{"formula": "Gd2PtAl6Si4", "sg": "R-3m", "xc": "r2SCAN", "mass per unit volume [g/cm^3]": 5.11, "decomposition energy ΔE_d (compound minus competing phases) [meV atom⁻¹]": -16, "cohesive energy E_c [eV atom⁻¹]": 4.73, "density of states at the Fermi level [per eV per atom]": 0.23}
{"formula": "Pt2CuBe", "sg": "P4/mmm, No. 123", "xc": "G0W0@r2SCAN", "hot-electron lifetime at 2 eV (G0W0) [fs]": 10.5, "G0W0 electron inelastic mean free path at 2 eV [nm]": 10.3, "G0W0 electron inelastic mean free path at 5 eV [nm]": 3.0, "hot-hole lifetime at 2 eV (G0W0) [fs]": 3.3, "inelastic scattering length of holes at 2 eV in the G0W0 approximation [nm]": 0.9}
{"formula": "Bi2Se2S", "sg": "R-3m, No. 166", "xc": "HSE06", "computed E_g [eV]": 0.87}
{"formula": "Y12Ni6Pb", "sg": "Im-3, No. 204", "xc": "r2SCAN", "mass per unit volume [g/cm^3]": 5.82, "decomposition energy ΔE_d (compound minus competing phases) [meV atom⁻¹]": -8, "cohesive energy E_c [eV atom⁻¹]": 4.59, "density of states at the Fermi level [per eV per atom]": 0.85}
{"formula": "BaAu2O4", "sg": "I41/a, No. 88", "xc": "r2SCAN+U", "net magnetization [μB/atom]": 0.00}
{"formula": "La2B8O15", "sg": "P2/c, No. 13", "xc": "HSE06", "computed smallest valence-to-conduction band separation at the same k-point [eV]": 7.12, "computed band gap with SOC [eV]": 7.13}
{"formula": "sodium carbodiimide", "sg": "I4/mmm, No. 139", "xc": "r2SCAN", "highest Γ-point phonon frequency without LO–TO splitting [1/cm]": 1998, "position of the strongest Raman peak between 700 and 1400 cm⁻¹ [1/cm]": 1280, "differential Raman cross-section per unit volume of the most intense peak between 700 and 1400 cm⁻¹ [10⁻⁹ per cm and steradian]": 64.0, "area of the dominant Raman band in the 700–1400 cm⁻¹ window normalised to the whole-spectrum area [%]": 47, "Raman efficiency summed over all non-longitudinal modes between 700 and 1400 cm⁻¹ [10⁻⁹ per cm and steradian]": 64.0}
{"formula": "Sc7In3N2", "sg": "I4/mmm, No. 139", "case": "temperature: 300, grain: 20", "xc": "Boltzmann equation in r2SCAN", "⟨Γ/ω⟩ (phonon BTE, r2SCAN, 300 K) [%]": 0.75, "off-diagonal fraction κ_OD/κ_L at room temperature (BTE, r2SCAN) [%]": 1.54}
{"formula": "TlAlSiO4", "sg": "P21/c", "xc": "r2SCAN", "cell volume per atom [Å^3/atom]": 15.1, "measured": "volume = 15.04 Å³/atom (diffraction)"}
{"formula": "Ti2NbO6", "sg": "P42/mnm", "xc": "G0W0@r2SCAN", "band narrowing at E_F from r2SCAN to G0W0 [%]": 7, "r2SCAN+G0W0 occupied QP bandwidth [eV]": 0.34, "G0W0 quasiparticle weight at the Fermi level (r2SCAN starting point)": 0.532}
{"formula": "PtSnSe", "sg": "P213, No. 198", "case": "carriers: holes", "xc": "HSE06 with spin-orbit coupling where it matters, at 300 K", "valence-band DOS effective mass m_d* from HSE06 [mₑ]": 1.10}
{"formula": "BaPd2Zn2", "sg": "Fddd, No. 70", "xc": "r2SCAN", "ρ_ph(300 K) along the best-conducting direction (r2SCAN, SOC-corrected where applicable) [μΩ cm]": 23.05}
{"formula": "Cu2FeSnSe4", "sg": "I-42m", "xc": "Boltzmann equation in r2SCAN", "remark": "without scattering by spins", "r2SCAN anisotropy ratio (max/min) of the lattice thermal conductivity κ_L at room temperature": 1.07, "r2SCAN phonon thermal conductivity κ_ph in the direction of poorest heat conduction at room temperature [W/mK]": 6.22, "mean κ_lat at room temperature obtained by solving the phonon Boltzmann equation with r2SCAN force constants [W/mK]": 6.52}
{"formula": "Ti2WTc", "sg": "Fm-3m", "xc": "r2SCAN", "mass per unit volume [g/cm^3]": 10.26, "decomposition energy ΔE_d (compound minus competing phases) [meV atom⁻¹]": 174, "cohesive energy E_c [eV atom⁻¹]": 6.05, "density of states at the Fermi level [per eV per atom]": 1.42}
{"formula": "Li5BiS4", "sg": "P2/m, No. 10", "xc": "HSE06", "net magnetization [μB/atom]": 0.00}
{"formula": "YMoB3", "sg": "P21/m, No. 11", "xc": "r2SCAN", "cell volume per atom [Å^3/atom]": 11.5}
{"formula": "Y2Mo3Si4(1 1 0) surface", "sg": "P21/c, No. 14", "xc": "r2SCAN", "specific surface energy [J m-2]": 1.97}
{"formula": "RbInTe2", "sg": "I4/mcm, No. 140", "xc": "r2SCAN", "computed Kane energy E_P of the lowest direct interband transition [eV]": 0.00}
{"formula": "chalcopyrite CdGeP2", "sg": "I-42d", "xc": "an optimally tuned hybrid with spin-orbit coupling", "computed E_g [eV]": 1.57, "measured": "band gap = 1.7 eV (single crystal, absorption edge and electroreflectance)"}
{"formula": "Fe2Pd5", "sg": "C2/c, No. 15", "xc": "r2SCAN", "mass per unit volume [g/cm^3]": 10.61, "decomposition energy ΔE_d (compound minus competing phases) [meV atom⁻¹]": 32, "cohesive energy E_c [eV atom⁻¹]": 4.39, "density of states at the Fermi level [per eV per atom]": 0.62}
{"formula": "tetragonal InTe", "sg": "I4/mcm", "xc": "r2SCAN+rVV10", "width of the photon-energy range with indefinite permittivity [eV]": 0.00, "C*": 6, "CIE L*": 73.5, "colour coordinate a*": -2, "colour coordinate b*": -6, "total solar absorptance of a smooth, flat surface [%]": 58}
{"formula": "Hf3TiC4", "sg": "R-3m, No. 166", "case": "spin-orbit: if heavy", "xc": "Eliashberg theory (on r2SCAN's linear response, with PBEsol's spin-orbit correction)", "superconducting critical temperature T_c from the isotropic Eliashberg equations [K]": 0.0, "T_c (anisotropic Eliashberg, r2SCAN, any SOC correction included) [K]": 0.0, "electron-phonon coupling constant λ": 0.20, "r2SCAN logarithmically averaged phonon energy ħω_log, with the spin-orbit coupling correction if any [meV]": 40.1, "Sommerfeld coefficient γ (r2SCAN, SOC-corrected where applicable) [mJ/(mol K²)]": 2.50, "electron–phonon coupling constant times mean square phonon energy (r2SCAN, including any spin–orbit correction) [meV²]": 523}
{"formula": "Be2Si2As3P", "sg": "C2, No. 5", "xc": "PBEsol, with the gap widened to HSE06's", "ε_∞ (scissor-corrected to the HSE06 gap)": 9.2, "static relative permittivity ε_r with the bandgap opened to match HSE06": 10.3}
{"formula": "ScMoO4", "sg": "P2/c, No. 13", "xc": "r2SCAN", "computed smallest valence-to-conduction band separation at the same k-point [eV]": 0.45}